Calculated properties

- monoclinic WO3 (P2_1/c, #14), -2% axial strain in the [010] direction: PBEsol (remark: doubtful) electron effective mass 0.45 m_e [measured: unstrained WO3 (P21/c): electron mass = 0.9 m_e (298 K, approximate value)]
- Mg2SiO4 (P-3m1), -1% uniaxial strain along [0001]: LDA electron effective mass 0.42 m_e
- orthorhombic Hf3SiO8 (Amm2, #38): PBEsol formation energy -3.24 eV/atom
- rhombohedral Mg2GeSiO6 (R3, #146), (0001) in-plane biaxial strain of -1.2%: PBEsol volume 9.1 Å³/atom
- orthorhombic ordered Sn0.5Ge0.5O2 (Cmmm, #65): PBE formation energy -1.58 eV/atom
- Pd2GeSi (C222): LDA density of states within about 0.2 eV of the Fermi level 0.383 states/eV per atom, mean Fermi velocity 5.457 10⁵ m/s
- orthorhombic CaFeOS (Pmmm, #47): PBE magnetic moment 0.79 μB/atom
- PtAs2 (Pa-3): PBEsol formation energy -0.55 eV/atom [measured: formation enthalpy = -175.7 kJ/mol (powder, 298 K, torsion effusion decomposition pressures)]